Formula	Space group	Case	Functional	Volume [Å³ per atom]	experimental value
TbZrVO6 (terbium zirconium vanadium oxide)	P2/c	-	r2SCAN	12	-
Ag2IrGa intermetallic	P4/nmm	-	r2SCAN	16	-
ScAl2N3	Imm2	-	r2SCAN	11	-
NiMn2WO6 (nickel manganese tungsten oxide)	R3	-	r²SCAN+U	11	-
LaMgNiN3	I4mm	-	r2SCAN	18	-
ClH2NRb2	Pnma	-	r²SCAN+rVV10	21	-
Nb5CuB3 (niobium copper boride)	P-1	-	r2SCAN	13	-
Ir3Cu5	R-3m	-	r2SCAN	13	-
Al2HfSe5	C2/m	-	r²SCAN+rVV10	26	-
alpha-quartz SiO2	P3221	-	r2SCAN	13	volume 13.03 Å³/atom (diffraction)
Ag2GeMgTe4	I-42m	-	r²SCAN+rVV10	31	-
Mg3FeInN4 (magnesium iron indium nitride)	Pbcn	-	r2SCAN	13	-
CoC4 (cobalt carbide)	C2/m	-	r²SCAN+rVV10	7	-
Cr2ZnGe (chromium zinc germanide)	I4/mcm	-	r2SCAN	15	-
LaAu intermetallic	Pnma	NSP calculation	r2SCAN	28	-
Mg2TaN3 (magnesium tantalum nitride)	Fddd	-	r²SCANh	10	-